| Crystal | Symmetry | expt. | Theory | Remark | Bulk modulus B0 [GPa] |
|---|---|---|---|---|---|
| Ta2CrIr | P4/mmm | - | SevenNet-0 (machine-learned potential) | - | 239 |
| Hf4Al | I4/m | - | SevenNet-0 (machine-learned potential) | - | 109 |
| Ba2InAsO6 | Fm-3m | - | SevenNet-0 (machine-learned potential) | - | 129 |
| MgTaCu2 | Fm-3m | - | BEEF-vdW | - | 124 |
| Ti4ZnInN2 | P-6m2 | - | PBEsol | - | 149 |
| Cu2CoBr4 | I-42m | - | SevenNet-0 (machine-learned potential) | - | 22 |
| cubic SnO2 | Pa-3 | bulk modulus 252 GPa (powder, multi-anvil X-ray diffraction) | PET-OMAD-S (machine-learned potential) | - | 203 |
| C4SiGe5 | Cm | - | PET-OMat-S (machine-learned potential) | - | 124 |
| Sc3Rh2 | P-3m1 | - | PET-OMat-S (machine-learned potential) | - | 102 |
| Zn3InGaS6 | R3m | - | MACE-MPA-0 (machine-learned potential) | - | 60 |
| Li2GaScO4 | I-4 | - | MACE-MPA-0 (machine-learned potential) | - | 84 |
| InAlSe2 | C2/m | - | PBEsol | - | 23 |
| CrNi5 | F-43m | - | PBEsol | not the ground state | 193 |
| Ca2RuZn3 | R-3m | - | HSE06 | - | 71 |
| AlIn3O4F4 | P3m1 | - | HSE06 | - | 123 |
| RbInBr3 | Imm2 | - | PET-OMat-S+D3(BJ) (machine-learned potential) | - | 8 |
| Ti4N3 | Cmmm | - | PBEsol | - | 241 |
| Ca2Fe4B4ON | Cmmm | - | PBEsol | - | 192 |
| Ga4TeSe5 | P1 | - | PET-OMat-S (machine-learned potential) | - | 27 |
| CoAl5 | I4/mcm | - | PBEsol | - | 108 |
| CrReNi8 | P4/m | - | PBEsol | - | 263 |
| TiIrSi | Pnma | - | PET-OMAD-S (machine-learned potential) | - | 205 |
| Zr3Zn | Pmmm | - | PET-OMat-S (machine-learned potential) | - | 85 |
| LaPtAs | I41md | - | SevenNet-0 (machine-learned potential) | - | 107 |